First-principles data

r²SCAN run on WO3 (P21/c) finished: magnetic moment = 0.00 μ_B/atom
HSE run on BiMg2BaSb (P3m1) finished: magnetic moment = 0.00 μ_B/atom
GGA-PBE run on Rh2Ba (P6/mmm) finished: magnetic moment = 0.40 μ_B/atom
r²SCAN+rVV10 run on Be4KP3 (P4/mmm) finished: magnetic moment = 0.00 μ_B/atom
r²SCAN run on bcc iron finished: magnetic moment = 2.65 μ_B/atom [experimental value: saturation moment per atom 2.22 μB (magnetization)]
r²SCAN run on Al4PrSr (F-43m) (remark: 4f moments left out) finished: magnetic moment = 0.00 μ_B/atom
r²SCAN run on TiHfN2 (I41/amd) finished: magnetic moment = 0.00 μ_B/atom
r²SCAN+rVV10 run on Pt4LaK (P63mc) finished: magnetic moment = 0.00 μ_B/atom
r²SCAN run on Mg2Na3SbO6 (C2/m) finished: magnetic moment = 0.00 μ_B/atom
r²SCAN+rVV10 run on Sr2P2Se6 (P21/c) finished: magnetic moment = 0.00 μ_B/atom
r²SCAN run on RhKAsF (P4/mmm) finished: magnetic moment = 0.00 μ_B/atom
r²SCAN run on Zn3Hg2Cu6S9 (I-4m2) finished: magnetic moment = 0.00 μ_B/atom
r²SCAN run on Al3Co (Pnma) finished: magnetic moment = 0.00 μ_B/atom
r²SCAN+rVV10 run on hafnium tetrachloride (P2/c) finished: magnetic moment = 0.00 μ_B/atom
r²SCAN run on cubic sodium chlorate finished: magnetic moment = 0.00 μ_B/atom
r²SCAN run on sodium tetrafluoroaluminate (C2/m) finished: magnetic moment = 0.00 μ_B/atom
r²SCAN run on Cd2EuP2 (P-3m1) (remark: the magnetic order is undecided) finished: magnetic moment = 1.40 μ_B/atom [experimental value: saturation moment per atom 1.38 μB (trigonal CaAl2Si2-type, 1.8 K, magnetometry)]
vdW-DF3-opt2 run on SnGeO2 (Pc) finished: magnetic moment = 0.00 μ_B/atom
r²SCAN+rVV10 run on CdIBr (P-3m1) finished: magnetic moment = 0.00 μ_B/atom
r²SCAN+rVV10 run on TcWNb2 (Fm-3m) finished: magnetic moment = 0.00 μ_B/atom
r²SCAN+D4 run on NbO2Br (P21/m) finished: magnetic moment = 0.00 μ_B/atom
r²SCAN+rVV10 run on InYBaTe4 (Pnma) finished: magnetic moment = 0.00 μ_B/atom
HSE06+D3 run on BiBr2Cl (C2/m) finished: magnetic moment = 0.00 μ_B/atom
r²SCAN run on LiZn(CO3)(OH) (Pmn21) finished: magnetic moment = 0.00 μ_B/atom
r²SCAN run on CuRh3Nd2Ge4 (C222) (remark: 4f moments left out) finished: magnetic moment = 0.00 μ_B/atom
r²SCAN run on Pb2Li4CsCl13 (P-1) finished: magnetic moment = 0.00 μ_B/atom
r²SCAN run on HfSc2 (C2/m) (remark: the magnetic order is undecided) finished: magnetic moment = 0.20 μ_B/atom
r²SCAN run on Tl3SeBr (Pnma) finished: magnetic moment = 0.00 μ_B/atom
r²SCAN+rVV10 run on AgNiNb2Se6 (R3m) finished: magnetic moment = 0.00 μ_B/atom
r²SCAN run on Pb2Zr2C (P-3m1) (remark: the magnetic order is undecided) finished: magnetic moment = 0.06 μ_B/atom
r²SCAN run on wakefieldite (yttrium orthovanadate) finished: magnetic moment = 0.00 μ_B/atom
r²SCAN+rVV10 run on InMo2Ta7 (P4/nmm) finished: magnetic moment = 0.00 μ_B/atom